## Cs2CdS2 (space group Ibam)
MACE-MPA-0 (machine-learned potential) results
shear modulus (VRH average): 6.89 GPa
Hill Young's modulus EH: 18.56 GPa
Hill-averaged Poisson ratio: 0.347
longitudinal acoustic velocity (polycrystalline average): 2.685 km s⁻¹
transverse wave speed cT in a polycrystalline solid: 1.301 km s⁻¹
ΘD (elastic): 131.7 K

## tetragonal ZrSc7As4 (space group I-42m)
PET-OMat-S (machine-learned potential) results
lowest ω_opt(Γ) (< 0 if imaginary): 86.78 cm-1

## cubic BeTe (space group F-43m)
r²SCAN results
shear modulus (VRH average): 42.41 GPa
Hill Young's modulus EH: 102.9 GPa
elastic stiffness coefficient c11: 101.4 GPa
elastic stiffness coefficient c12: 38.92 GPa
elastic stiffness coefficient c44: 52.04 GPa
experiment: BeTe (F-43m): C11 89 GPa (film, Raman frequencies of folded acoustic phonons)

## YCoC2 (space group Amm2)
GGA-PBEsol results
transverse wave speed cT in a polycrystalline solid: 4.122 km s⁻¹
ΘD (elastic): 601.6 K

## trigonal Cs2NaIrCl6 (space group P-3m1)
GW (G0W0 from HSE06) results
calculated Eg^dir: 5.157 eV

## orthorhombic Ta5Pt (space group Cmmm)
LDA (VWN) results
density of states within about 0.2 eV of the Fermi energy: 0.782 states/eV per atom

## A15 V3Ga (space group Pm-3n), biaxial ε∥ = +3%, (001) plane
HSE results
atomic volume: 13.6 Å³/atom

## AlB2-type VB2 (space group P6/mmm)
r²SCAN results
density of states within about 0.4 eV of the Fermi energy: 0.371 states/eV per atom

## rhombohedral ordered Mg0.4Hg0.2Zn0.4Te (space group R3m)
optB88-vdW results
CBM effective mass: 0.06 m0

## Ta2W2Al (space group I4/mmm)
HSE results
formation enthalpy: -0.08 eV atom⁻¹

## orthorhombic YCo2P2 (space group Fmmm)
LDA results
density of states within about 0.4 eV of the Fermi energy: 0.643 states/eV per atom
spin polarization ratio near the Fermi energy: -1.62 %
largest atomic spin magnetic moment: 0.499 Bohr magnetons

## hexagonal MgAuAs (space group P6_3mc)
PET-OMAD-S (machine-learned potential) results
elastic stiffness coefficient c11: 101.6 GPa
elastic stiffness coefficient c12: 108.6 GPa
elastic stiffness coefficient c13: 46.48 GPa
elastic stiffness coefficient c33: 116.0 GPa
elastic stiffness coefficient c44: 23.43 GPa

## tetragonal InSb2O4Br (space group P4/mmm)
r²SCAN results
cell parameter a: 3.737 Å
cell parameter along the c axis: 9.077 Å
ρ_calc: 6.581 g/cc
mean nearest-neighbor separation: 2.325 Å

## trigonal LiNbO3, biaxial ε∥ = -0.5%, (11-20) plane
GGA-PBEsol results
atomic volume: 10.5 Å³/atom
experiment: unstrained LiNbO3 (R3c): volume 10.63 Å³/atom (293 K, diffraction)

## scheelite SrWO4, uniaxially strained by -1.5% along [110]
GGA-PBEsol results
atomic volume: 14.3 Å³/atom

## Cu2GaScS4 (space group I-42m)
GGA-PBEsol results
calculated energy band gap: 1.05 eV

## Zr2AuCu (space group I4/mmm)
HSE12 results
calculated energy band gap: 0.00 eV

## Cs2TiI2Br4 (space group I4/mmm)
GGA-PBEsol results
remark: doubtful
CBM effective mass: 1.62 m0

## tetragonal Sn4PbTe5 (space group I4)
PET-OMat-S (machine-learned potential) results
atomic volume: 33.6 Å³/atom

## monoclinic CuHg2InTe4 (space group Cm), under biaxial strain of +3.6% in the (010) plane, other dimensions fixed
r²SCAN results
lowest ω_opt(Γ) (< 0 if imaginary): 22.44 cm-1

## tetragonal Al3BP4 (space group P-4m2)
GGA-PBEsol results
calculated Eg^dir: 0.802 eV

## HfAg2 (space group P4/nmm), at 7.5 GPa
r²SCAN results
lowest ω_opt(Γ) (< 0 if imaginary): 71.50 cm-1

## orthorhombic MnAu5 (space group Cmmm)
r²SCAN results
density of states within about 0.2 eV of the Fermi energy: 0.335 states/eV per atom
spin polarization ratio near the Fermi energy: -18.38 %
largest atomic spin magnetic moment: 4.450 Bohr magnetons

## monoclinic Mg2SnGe2O8 (space group C2/m)
r²SCAN+D3(BJ)-ATM results
reciprocal of the direction-averaged inverse hole effective mass: 2.907 m0